DFT results

[PBE0@PBE] In4Se3S (P-3m1), P-3m1 order with 0% unlike pairs: calculated energy band gap = 1.72 eV
[PET-OMAD-S (machine-learned potential)] T2-V5B2Si: average volume per atom = 10.9 A^3/atom [lab value: volume 11.38 Å³/atom (diffraction)]
[GFN1-xTB (tight binding)] PbSi5C4Ge2 (P3m1): average volume per atom = 16.3 A^3/atom
[AM05] Co3Ir (Pm-3m, no. 221) (remark: doubtful): ⟨vF⟩ = 2.962 10⁵ m/s
[PBE+D3] GaAlCu2S4 (I-4, no. 82), (001) biaxial strain, ε∥ = -3%, ε⊥ = 0: orientationally averaged effective hole mass (harmonic average) = 0.541 m₀
[LDA] AlGa2ScO6 (R3, no. 146): formation energy from the elements = -2.89 eV per atom
[PBE+U] CoNa2RbO3 (Pmmn, no. 59): highest spin moment of any atom = 2.850 μ_B
[MACE-MPA-0+D3(BJ) (machine-learned potential)] SnSiO4 (P6_3mc, no. 186): average volume per atom = 22.8 A^3/atom
[PBE] AlTi2N MAX phase: average volume per atom = 13.2 A^3/atom
[GFN1-xTB (tight binding)] Mo2S3Se (Pmn2_1, no. 31), (010) in-plane biaxial strain of +1.5% (remark: doubtful: it relaxed to a cell whose proportions differ from the given one's by over 8%): strain energy = 4.466 meV atom⁻¹, mean in-plane stress (negative in compression) = 2.536 GPa
[PET-OMat-S (machine-learned potential)] VTi2WO8 (C2/m, no. 12): isotropic shear modulus μ (Hill approximation) = 89.27 GPa, VRH-averaged elastic modulus E = 234.1 GPa, Poisson's ratio (Voigt–Reuss–Hill average) = 0.311, longitudinal sound speed in the polycrystalline material = 7.550 km/s, shear sound speed (polycrystalline) = 3.954 km/s, Debye temperature from elastic constants = 590.0 K
[PBE] Na2Bi2S3Se (Imm2), -1.2% uniaxial strain along [010]: calculated Eg (direct) = 0.917 eV
[PBE+U] LiNi2O2F (P4/nmm): highest spin moment of any atom = 1.750 μ_B
[PBE] silver chromium diselenide (R3m, no. 160), (0001) in-plane biaxial strain of +1%: total magnetic moment per atom = 0.75 Bohr magnetons per atom [lab value: unstrained AgCrSe2 (hexagonal delafossite-type, polar R3m): saturation moment per atom 0.7 μB (single crystal, in a saturating field, pulsed-field magnetization)]
[rev-vdW-DF2] SnPbCTe (R3m, no. 160), +3% [11-20] uniaxial strain, lateral dimensions fixed: near-Fermi-level density of states (DOS, window half-width ≈ 0.2 eV) = 0.352 states/eV per atom, longitudinal stress in uniaxial tension (+) or compression (−) = 3.063 GPa
[PBEsol] gallium selenide, two-dimensional crystal, cell parameters taken from GaTe: IP = 5.59 eV